{"compound": "In2AsPO6", "space_group": "R3m", "method": "DFT-r2SCAN", "electron effective mass m* [mₑ]": 0.52}
{"compound": "NbAuGa", "space_group": "P63/mmc", "method": "DFT-r2SCAN", "elastic constant C33 [GPa]": 248.1, "elastic constant C44 [GPa]": 71.40, "νH": 0.321, "vL (polycrystal) [km/s]": 4.715, "transverse acoustic velocity vT in polycrystalline form [km/s]": 2.421, "θD^el [K]": 315.9}
{"compound": "InGaAlN₃", "space_group": "I2₁2₁2₁, orthorhombic", "method": "mBEEF", "remark": "doubtful: it includes the strain energy of another functional's geometry", "ΔHf [eV per atom]": -0.7}
{"compound": "Ga₄AlSb₅", "space_group": "Cm, monoclinic", "system": "biaxial ε∥ = +0.8%, (112̄0) plane", "method": "PET-MAD-S 1.6 (machine-learned potential)", "E_strained − E_unstrained [meV atom⁻¹]": 1.136, "avg. in-plane stress (+ = tension) [GPa]": 0.786}
{"compound": "CB₄Cl₆O", "space_group": "R3m, rhombohedral", "system": "P = 1.5 GPa", "method": "PET-OMat-S+D3(BJ) (machine-learned potential)", "mean atomic volume [Å3/atom]": 19, "experimental value": "CB4Cl6O (R3m) at ambient pressure: volume 22.69 Å³/atom (292 K, diffraction)"}
{"compound": "RbZnCoH₆", "space_group": "P312, trigonal", "method": "HSEsol", "calculated direct band gap [eV]": 3.942, "direction-averaged hole mass mh (harmonic mean) [mₑ]": 0.700}
{"compound": "Lu₂ScCuO₆", "space_group": "P1̄, triclinic", "method": "DFT-HSE06", "calculated Eg [eV]": 2.0}
{"compound": "Zr₃NiO", "space_group": "Cmcm, orthorhombic", "system": "under uniaxial strain of +1% in the [100] direction", "method": "DFT-r2SCAN", "longest Ni bond length in the first coordination shell [angstrom]": 2.665, "average lateral strain [%]": -0.282}
{"compound": "SnPbHg6Se6Te2", "space_group": "Pm", "method": "DFT-PBEsol", "density of electronic states g(E) within roughly 0.4 eV on either side of the Fermi level [states/eV per atom]": 0.307}
{"compound": "Mo₃Ru₃Co₂", "space_group": "Pmm2, orthorhombic", "method": "MACE-MPA-0 (machine-learned potential)", "ΔHf [eV per atom]": 0.1}
{"compound": "Mn₃FeCo₂Ni₆", "space_group": "Pmm2, orthorhombic", "system": "biaxial ε∥ = +1%, (001) plane", "method": "PBEsol+DMFT", "largest long-lived d-shell local moment in the paramagnetic state [Bohr magnetons]": 3.190, "maximum instantaneous local moment of a d shell [Bohr magnetons]": 3.439}
{"compound": "KRhSe₂", "space_group": "R3̄m, rhombohedral", "method": "DFT (LDA)", "direction-averaged hole mass mh (harmonic mean) [mₑ]": 1.187}
{"compound": "GeSb₆S₁₀", "space_group": "R3̄m, rhombohedral", "system": "biaxial ε∥ = +3%, (0001) plane", "method": "B3PW91", "calculated Eg [eV]": 1.0}
{"compound": "Ti₄AgAl₅", "space_group": "P4/mmm, tetragonal", "system": "under uniaxial strain of +0.8% in the [001] direction", "method": "DFT-r2SCAN", "reflectance at 589 nm [%]": 51.35, "refractive index at a wavelength of 589 nm": 3.118, "589 nm extinction coefficient": 2.946, "refractive index at a wavelength of 193 nm": 1.518, "193 nm extinction coefficient": 2.619}
{"compound": "HfZr₂PtSe₈", "space_group": "P1, triclinic", "method": "r²SCAN+D3(BJ)", "electron effective mass m* [mₑ]": 0.76}
{"compound": "SmPdGe", "space_group": "Cmcm, orthorhombic", "system": "lattice fixed to that of SmAuGe", "method": "DFT-PBEsol", "density of electronic states g(E) within roughly 0.4 eV on either side of the Fermi level [states/eV per atom]": 2.889, "largest single-site spin moment (m_max) [Bohr magnetons]": 5.553}
{"compound": "Ti2FeCu9", "space_group": "P4/mmm", "method": "DFT-r2SCAN", "remark": "doubtful", "frequency of the lowest Γ-point optical mode (negative values denote imaginary frequencies) [1/cm]": -208.1}
{"compound": "Nb₃Si₂", "space_group": "P4/mbm, tetragonal", "method": "PET-OMat-S (machine-learned potential)", "elastic constant C44 [GPa]": 109.8, "νH": 0.286, "vL (polycrystal) [km/s]": 6.720, "transverse acoustic velocity vT in polycrystalline form [km/s]": 3.678, "θD^el [K]": 483.6}
{"compound": "Zr₅Mn₄Ru", "space_group": "P4/mmm, tetragonal", "system": "lattice fixed to that of Nb₅Mn₄Ru", "method": "mBEEF", "largest single-site spin moment (m_max) [Bohr magnetons]": 0.674}
{"compound": "Zn₄Te₂SSe", "space_group": "Cm, monoclinic", "method": "WC", "direction-averaged hole mass mh (harmonic mean) [mₑ]": 0.250}
{"compound": "PbTaNO₂", "space_group": "Imma, orthorhombic", "method": "BLYP", "direction-averaged hole mass mh (harmonic mean) [mₑ]": 0.343}
{"compound": "Pb2CdSnTe4", "space_group": "R3m", "system": "at 2 GPa", "method": "DFT-r2SCAN", "mean atomic volume [Å3/atom]": 31}
{"compound": "Cd₄SSe₃", "space_group": "C2/m, monoclinic", "method": "DFT-r2SCAN", "mean bond length between the Cd site and its 6 nearest neighbours [angstrom]": 2.818}
{"compound": "Ca2CdO3", "space_group": "Immm", "method": "DFT-r2SCAN", "ΔHf [eV per atom]": -2.6}